DFT results

Cs₃YBr₆ in Fm3̄m, under 6 GPa by PET-OMAD-S+D3(BJ) (machine-learned potential) => volume 34.6 Å³ per atom
BaZnVO4 in I4mm, at 2.5 GPa by LDA => volume 13.1 Å³ per atom
SrTiPt2Ga2 in Imm2 by r2SCAN => volume 19.6 Å³ per atom
Sn4Ge5C in R3m by PET-MAD-S 1.6 (machine-learned potential) => volume 25.7 Å³ per atom
ScGe₂SbS₅ in P3m1 by LDA => volume 20.0 Å³ per atom
rutile-type silica by CHGNet 0.3.0 (machine-learned potential) => volume 8.0 Å³ per atom [experimental value: volume 7.75 Å³/atom (diffraction)]
CdHgSe₂ in P3m1 by PBEsol => volume 28.9 Å³ per atom
NaCl-type lanthanum monosulfide by PBEsol => volume 24.5 Å³ per atom [experimental value: volume 24.24 Å³/atom (diffraction)]
face-centered cubic potassium by PBE => volume 73.7 Å³ per atom [experimental value: K (Im-3m): volume 71.77 Å³/atom (66 K, diffraction)]
CoFe in Cmmm, +1.5% uniaxial strain along [001] by MEAM (force field) => volume 11.5 Å³ per atom [experimental value: unstrained CoFe (Pm-3m): volume 11.66 Å³/atom (diffraction)]
Lu₂CoRu₅B₄ in Cmmm, +2% (010) biaxial strain by rSCAN => volume 12.8 Å³ per atom
Al₂InGaO₆ in P3̄m1, +0.75% axial strain in the [0001] direction by LDA => volume 10.0 Å³ per atom
Si5GeN8 in Pm, +0.75% uniaxial strain along [100] by PET-MAD-S 1.6 (machine-learned potential) => volume 10.7 Å³ per atom
InGaB₂N₄ in P4̄2m by SevenNet-l3i5+D3(BJ) (machine-learned potential) => volume 9.2 Å³ per atom
rhombohedral barium titanate by WC => volume 12.8 Å³ per atom [experimental value: volume 12.84 Å³/atom (diffraction)]
B₂NAs in P4̄m2, +1% (110) biaxial strain by GFN1-xTB (tight binding) => volume 9.7 Å³ per atom